At the PBEsol level, rubidium sodium indium iodide (Rb2NaInI4) (P2/m) (biaxial ε∥ = +0.75%, (100) plane) (remark: without LO-TO splitting) shows a top zone-centre optical mode of 114 1/cm.
At the HSE06 level, Y3NiLi2Al3 intermetallic (P-62m) (remark: doubtful: it includes the strain energy of another functional's geometry) shows a heat of formation of -0.37 eV atom⁻¹.
According to r2SCAN, potassium orthotungstate (Fd-3m) has a heat of formation of -2.34 eV atom⁻¹. When K2WO4 (monoclinic, C2/m) is measured, the formation enthalpy is -1581.6 kJ/mol (298 K).
At the r2SCAN level, CuNi2Si (I4/mcm) (on the lattice of PtNi2Si) shows an ab-plane electron-phonon resistivity at 300 K of 25.25 micro-ohm cm, a c-axis electron-phonon resistivity at 300 K of 10.94 micro-ohm cm, a dimensionless electron–phonon coupling λel-ph of 0.304 and an electronic mean free path ℓ at 300 K of 7.017 nm.
According to mTASK, PbSiS4 (I-4) has a CBM effective mass of 0.75 m0.
At the LDA level, GeS2 (I-42d) (remark: doubtful: it relaxed to a cell whose proportions differ from the given one's by over 8%) shows a volume of 21.9 Å³/atom. Experiment gives it a volume of 22.88 Å³/atom (diffraction).
According to WC, ScZn2Sb (I4/mmm) (on the lattice of ScAu2Sb) has a DOS near EF (about ±0.2 eV) of 0.709 states/eV per atom and a ⟨vF⟩ of 5.308 10⁵ m/s.
At the PBEsol+DMFT level, Cr2O3 (R-3c) (remark: not the ground state) shows a computed VBM–CBM gap of 2.39 eV. In the lab, it shows a band gap of 3.5 eV (eskolaite).
According to SCAN, calcium cobalt arsenide (CaCo2As2) (P-3m1) (remark: doubtful: it includes the strain energy of another functional's geometry) has a heat of formation of -0.52 eV atom⁻¹.
According to TPSS, Mg2Pd intermetallic (I4/mcm) has a heat of formation of -0.48 eV atom⁻¹.
According to HSE06, MgCd4Se5 (R3m) has a volume of 28.5 Å³/atom.
At the HSE06 level, BaMgAl intermetallic (I4/mmm) shows a min. optical phonon freq. at Γ (imag. as negative) of 69.83 1/cm.
According to r2SCAN, Hg2Cs2Br2ICl3 (Pm) has a density of 4.306 g cm⁻³, a mean nearest-neighbour (NN) spacing of 2.735 angstrom, an a-axis length of 7.916 angstrom, a lattice parameter b of 6.437 angstrom, a c lattice constant of 8.389 angstrom and an angle β between the conventional lattice vectors a and c of 107.0 deg.
At the DSH level, indium aluminum nitride (InAlN2) (R-3m) shows a computed VBM–CBM gap of 3.14 eV. When Al0.5In0.5N (alloy, wurtzite, P63mc) is measured, the optical gap is 2.56 eV (film, sputtered on sapphire, degenerate n-type 10^20-10^21 cm-3, Burstein-Moss shifted).
According to HSE06, gallium aluminum phosphide (Ga2Al3P5) (R3m) (under 2 GPa pressure) has a computed VBM–CBM gap of 2.15 eV.
At the SOGGA level, potassium lanthanum sulfide (R-3m) (-3% [1-100] uniaxial strain) shows a volume of 27.6 Å³/atom. Experimentally, unstrained KLaS2 (R-3m) has a volume of 28.79 Å³/atom (300 K, diffraction).
At the r2SCAN level, Cd4S2SeTe (P-4m2) shows a min. optical phonon freq. at Γ (imag. as negative) of 32.97 1/cm, a κl,avg (300 K) of 4.869 W/(m·K), a phonon thermal conductivity perpendicular to the c-axis at 300 K of 5.351 W/(m·K), a c-axis κ_lat at 300 K of 3.905 W/(m·K) and a mean phonon thermal conductivity κph at 300 K, excluding phonon-isotope scattering of 4.952 W/(m·K).
According to MACE-MPA-0 (machine-learned potential), strontium nickel aluminum germanide (SrNiAlGe2) (I4mm) has an arithmetic mean of the Voigt and Reuss shear moduli of 36.62 GPa, a VRH-averaged elastic modulus E of 93.63 GPa, an elastic stiffness constant C11 of 116.9 GPa, an elastic stiffness constant C12 of 40.08 GPa, an elastic stiffness constant C13 of 48.62 GPa and an elastic stiffness constant C33 of 127.0 GPa.
According to HISS, rubidium gold copper selenide (Rb2AuCuSe2) (C2/m) (-2% [001] uniaxial strain) has a computed VBM–CBM gap of 2.55 eV.
According to LDA, PtNi5 intermetallic (Cmmm) has a net magnetization of 0.55 μB/atom.
At the rev-vdW-DF2 level, Nb6SbAl (Pm-3) shows a DOS near EF (about ±0.2 eV) of 1.377 states/eV per atom.
At the r2SCAN level, Ga4P2AsSb (Pmm2) (on the lattice of Al4P2AsSb) shows a CBM effective mass of 0.09 m0.
At the r2SCAN level, CoB (Cmcm) shows a volume of 7.6 Å³/atom. Measurements on CoB (Pnma) find a volume of 7.86 Å³/atom (diffraction).
At the WC level, Sc3Co2Ga intermetallic (P4/mmm) (-1.2% [001] uniaxial strain) shows a DOS near EF (about ±0.2 eV) of 0.499 states/eV per atom, a degree of spin polarisation around EF of 30.50 % and a maximum spin magnetic moment on a single atom of 0.664 μ_B.
According to WC, zinc-blende indium monoantimonide (+1.2% [001] uniaxial strain) has a volume of 34.7 Å³/atom. In experiments on unstrained InSb (F-43m), the volume is 33.85 Å³/atom (diffraction).
According to HSE06, Al6N4PAs (P3m1) has a DOS near EF (about ±0.4 eV) of 0.048 states/eV per atom.
At the PET-MAD-S 1.6 (machine-learned potential) level, ZrHf2Se4S2 (Cm) shows a volume of 24.8 Å³/atom.
At the AFQMC level, indium monochloride (Cmcm) shows an energy of cohesion of 2.990 eV atom⁻¹. Experiment gives InCl (P213) a cohesive energy of 2.95 eV per atom.
According to PET-OMat-S (machine-learned potential), magnesium mercury molybdenum nitride (MgHgMo2N4) (P-3m1) has an elastic stiffness constant C11 of 346.5 GPa, an elastic stiffness constant C12 of 136.8 GPa, an elastic stiffness constant C13 of 1.61 GPa, an elastic stiffness constant C33 of 172.6 GPa and an elastic stiffness constant C44 of -22.75 GPa.
According to LDA, SnNb2S3Se3 (P3m1) (remark: doubtful: it includes the strain energy of another functional's geometry) has a heat of formation of -0.78 eV atom⁻¹.
According to r2SCAN, Pt3Rh intermetallic (Pm-3m) (under 4 GPa pressure) has a volume of 14.7 Å³/atom.
According to r2SCAN, In5P4Sb (I-4m2) (biaxial ε∥ = -3%, (001) plane) has a computed direct band gap of 0.398 eV.